Computed values

We ran r2SCAN on Fe9Ga2Ge3Te8 (P3m1) (remark: the magnetic order is undecided) and found that its maximum on-site magnetic moment is 3.34 Bohr magnetons, its spontaneous magnetization is 0.35 T, its modulus of the electron spin polarization P(E_F) is 0.00 % and its energy of the lowest non-ferromagnetic order relative to the ferromagnetic state is 0.0 meV per magnetic atom. We ran r²SCAN+U on Mg11 Ni1 O12 (#123) and found that its maximum on-site magnetic moment is 1.65 Bohr magnetons, its spontaneous magnetization is 0.00 T and its energy of the lowest non-ferromagnetic order relative to the ferromagnetic state is -115 meV per magnetic atom. When Co3 S4 Zn1 (#115) is calculated with r2SCAN, the maximum on-site magnetic moment is 2.21 Bohr magnetons, the spontaneous magnetization is 0.00 T and the energy of the lowest non-ferromagnetic order relative to the ferromagnetic state is -187 meV per magnetic atom. We ran r²SCAN+rVV10 on Rb6PdH2 (I4/mmm) (remark: the magnetic order is undecided) and found that its maximum on-site magnetic moment is 0.01 Bohr magnetons, its spontaneous magnetization is 0.01 T and its modulus of the electron spin polarization P(E_F) is 6 %. We ran HSE06 on B2 Cr1 P4 (#194) and found that its maximum on-site magnetic moment is 1.55 Bohr magnetons and its spontaneous magnetization is 0.00 T. We ran r²SCAN+U on Ag5 Co3 Mn1 Ni1 O10 (#5) and found that its maximum on-site magnetic moment is 2.72 Bohr magnetons, its spontaneous magnetization is 0.00 T and its energy of the lowest non-ferromagnetic order relative to the ferromagnetic state is -9 meV per magnetic atom. When Cu7 O9 Sr2 (#10) is calculated with HSE06, the maximum on-site magnetic moment is 0.69 Bohr magnetons, the spontaneous magnetization is 0.00 T and the energy of the lowest non-ferromagnetic order relative to the ferromagnetic state is -118.5 meV per magnetic atom. When Al1 B6 Cr6 Si2 (#65) is calculated with r2SCAN (remark: the magnetic order is undecided), the maximum on-site magnetic moment is 0.27 Bohr magnetons, the spontaneous magnetization is 0.00 T, the modulus of the electron spin polarization P(E_F) is 0.00 % and the energy of the lowest non-ferromagnetic order relative to the ferromagnetic state is -1.6 meV per magnetic atom. We ran r²SCAN+U on FeAuO2 (P42/mcm) and found that its maximum on-site magnetic moment is 3.76 Bohr magnetons, its spontaneous magnetization is 0.00 T and its energy of the lowest non-ferromagnetic order relative to the ferromagnetic state is -40 meV per magnetic atom. We ran r2SCAN on Co3Ga3O8 (R-3m) and found that its maximum on-site magnetic moment is 2.42 Bohr magnetons, its spontaneous magnetization is 0.00 T and its energy of the lowest non-ferromagnetic order relative to the ferromagnetic state is -19 meV per magnetic atom. When Hg2 Se6 Ta3 (#164) is calculated with r²SCAN+rVV10, the maximum on-site magnetic moment is 0.32 Bohr magnetons, the spontaneous magnetization is 0.00 T, the modulus of the electron spin polarization P(E_F) is 0.00 % and the energy of the lowest non-ferromagnetic order relative to the ferromagnetic state is -26 meV per magnetic atom. We ran r2SCAN on Co2 Fe3 Ni1 Si2 (#115) and found that its maximum on-site magnetic moment is 2.99 Bohr magnetons, its spontaneous magnetization is 1.49 T, its modulus of the electron spin polarization P(E_F) is 35 % and its energy of the lowest non-ferromagnetic order relative to the ferromagnetic state is 60 meV per magnetic atom. We ran r²SCAN+U on Co1 K3 O4 (#121) and found that its maximum on-site magnetic moment is 2.36 Bohr magnetons, its spontaneous magnetization is 0.00 T and its energy of the lowest non-ferromagnetic order relative to the ferromagnetic state is -2 meV per magnetic atom. We ran r2SCAN on Zr3TiNi2 (Fd-3m) (remark: the magnetic order is undecided) and found that its maximum on-site magnetic moment is 0.15 Bohr magnetons, its spontaneous magnetization is 0.06 T and its modulus of the electron spin polarization P(E_F) is 15 %. When Mg3 Mn1 O4 (#65) is calculated with r²SCAN+U, the maximum on-site magnetic moment is 4.22 Bohr magnetons, the spontaneous magnetization is 0.00 T and the energy of the lowest non-ferromagnetic order relative to the ferromagnetic state is -27 meV per magnetic atom. When Na2 Ni1 O4 Pb1 (#10) is calculated with r²SCAN+U, the maximum on-site magnetic moment is 1.71 Bohr magnetons, the spontaneous magnetization is 0.00 T and the energy of the lowest non-ferromagnetic order relative to the ferromagnetic state is -3 meV per magnetic atom. We ran r2SCAN on Mn1 Ni1 Zn1 (#63) and found that its maximum on-site magnetic moment is 3.65 Bohr magnetons, its spontaneous magnetization is 0.00 T, its modulus of the electron spin polarization P(E_F) is 0.00 % and its energy of the lowest non-ferromagnetic order relative to the ferromagnetic state is -38 meV per magnetic atom. When Cu1 Ge2 O7 Pt1 (#65) is calculated with r²SCAN+U, the maximum on-site magnetic moment is 0.60 Bohr magnetons, the spontaneous magnetization is 0.00 T and the energy of the lowest non-ferromagnetic order relative to the ferromagnetic state is -77 meV per magnetic atom. We ran r²SCAN+U on F3 Li6 Ni1 O6 V2 (#162) and found that its maximum on-site magnetic moment is 1.65 Bohr magnetons, its spontaneous magnetization is 0.08 T and its energy of the lowest non-ferromagnetic order relative to the ferromagnetic state is -2 meV per magnetic atom. We ran r²SCAN+rVV10 on Ba4Bi2N (I4/mmm) (remark: the magnetic order is undecided) and found that its maximum on-site magnetic moment is 0.64 Bohr magnetons, its spontaneous magnetization is 0.03 T, its modulus of the electron spin polarization P(E_F) is 24 % and its energy of the lowest non-ferromagnetic order relative to the ferromagnetic state is 0.0 meV per magnetic atom. When L12 VNi3 (#221) is calculated with r2SCAN, the maximum on-site magnetic moment is 1.14 Bohr magnetons, the spontaneous magnetization is 0.00 T, the modulus of the electron spin polarization P(E_F) is 0.00 % and the energy of the lowest non-ferromagnetic order relative to the ferromagnetic state is -18 meV per magnetic atom. We ran r2SCAN on yttrium difluoride (#139) (remark: the magnetic order is undecided) and found that its maximum on-site magnetic moment is 0.20 Bohr magnetons, its spontaneous magnetization is 0.22 T and its modulus of the electron spin polarization P(E_F) is 31 %. When Cu2V2O7 (Fdd2) is measured, the ordered moment is 0.84 μB (for Cu, 5 K, neutron powder diffraction). When copper divanadate (#14) is calculated with r²SCAN+U, the maximum on-site magnetic moment is 0.72 Bohr magnetons, the spontaneous magnetization is 0.00 T and the energy of the lowest non-ferromagnetic order relative to the ferromagnetic state is -9 meV per magnetic atom. We ran r2SCAN on Mo1 N4 V3 (#194) and found that its maximum on-site magnetic moment is 1.12 Bohr magnetons, its spontaneous magnetization is 0.00 T, its modulus of the electron spin polarization P(E_F) is 0.00 % and its energy of the lowest non-ferromagnetic order relative to the ferromagnetic state is -100 meV per magnetic atom.